DFT results

Task: estimate the PBEsol result for a (100)-oriented orthorhombic Au3Bi surface in Pmmn, No. 59 (thickness t = 9.1 Å).
Answer: E_vac − E_F 4.72 eV

Task: estimate the PBE+rVV10L result for the (100) surface of ZrCuSiP in P4/nmm (3.6 Å film).
Answer: E_vac − E_F 4.66 eV

Task: estimate the PBEsol result for a (0001)-oriented hexagonal ReRu3 surface in P63/mmc, No. 194 (thickness t = 6.4 Å).
Answer: E_vac − E_F 5.02 eV

Q: What does PBE+D3(BJ) give for a nanosheet of orthorhombic MoReSe4 in Pmma, No. 51 (thickness of 2 layers)?
A: The E_vac − E_F is 4.20 eV.

Task: estimate the PBE+D4 result for a (110)-oriented α-ThSi2-type Si2Sr surface (thickness t = 4.7 Å).
Answer: E_vac − E_F 2.94 eV

Q: What does PBEsol give for a (100)-oriented orthorhombic Si4VW surface in Cmmm, No. 65 (thickness t = 11.2 Å)?
A: The E_vac − E_F is 4.24 eV.

Task: estimate the LDA result for a nanosheet of 1T-S2Ta in P-3m1, No. 164 (thickness of 2 layers).
Answer: E_vac − E_F 5.19 eV
In the lab, S2Ta (P-3m1) shows a work function of 5.2 eV.

Task: estimate the r²SCAN result for a (010)-oriented orthorhombic PRuZr surface in Pnma, No. 62 (thickness t = 7.7 Å).
Answer: E_vac − E_F 4.07 eV

Task: estimate the vdW-DF-cx result for a (100)-oriented monoclinic CoCu surface in C2/m, No. 12 (thickness t = 16.2 Å).
Answer: E_vac − E_F 4.84 eV

Q: What does PBEsol give for a (11-20)-oriented hexagonal Al6LuTh surface in P-6m2, No. 187 (thickness t = 9.4 Å)?
A: The E_vac − E_F is 3.82 eV.

Task: estimate the PBEsol result for a (100)-oriented tetragonal BiIn surface in P4/nmm, No. 129 (thickness t = 4.9 Å) (remark: doubtful).
Answer: E_vac − E_F 4.09 eV

Q: What does LDA give for a (100)-oriented tetragonal NNbTa surface in P4/nmm, No. 129 (thickness t = 4.7 Å)?
A: The E_vac − E_F is 3.61 eV.

Task: estimate the PBE result for a (100) film of W2MoSi6 (about 12 Å thick ({112} on the underlying tetragonal axes), with As for the outermost Si).
Answer: E_vac − E_F 4.47 eV

Task: estimate the PBEsol result for the (100) surface of FeGa3 in P42/mnm (12.4 Å film) (remark: doubtful).
Answer: E_vac − E_F 4.25 eV

Q: What does r²SCAN give for a (11-20)-oriented hexagonal MoN2V surface in P-6m2, No. 187 (thickness t = 4.2 Å)?
A: The E_vac − E_F is 3.87 eV.

Q: What does PBE give for a (001)-oriented slab of Au2Sc (thickness ≈ 13 Å, Ag substituted for the outermost Au)?
A: The E_vac − E_F is 4.30 eV.